Simulation summary

Q: What does PBEsol give for a calcium atom occupying a barium lattice site (12-fold site) in Ba$_3$SrNb$_2$O$_9$ [P$\bar{3}$m1] (1 in 6)?
A: The lattice constant a is 5.877 Å, the lattice constant c is 7.692 Å, the mean distance from the doped site to its 12 nearest neighbours is 2.882 Å and the change in volume per atom is -1.108 %.

Task: estimate the PBEsol result for NiFe [C2/m].
Answer: shortest distance between two atoms 2.459 Å

Task: estimate the EAM (force field) result for h-TiAl$_2$.
Answer: volume 16.6 Å³/atom
In experiments on it, the volume is 16.09 Å³/atom (diffraction).

Q: What does LDA give for a bismuth atom occupying a germanium lattice site in GeSi$_5$ [C2/m] (1 in 6) (remark: doubtful: it includes the strain energy of another functional's geometry)?
A: The substitution energy is 1.40 eV.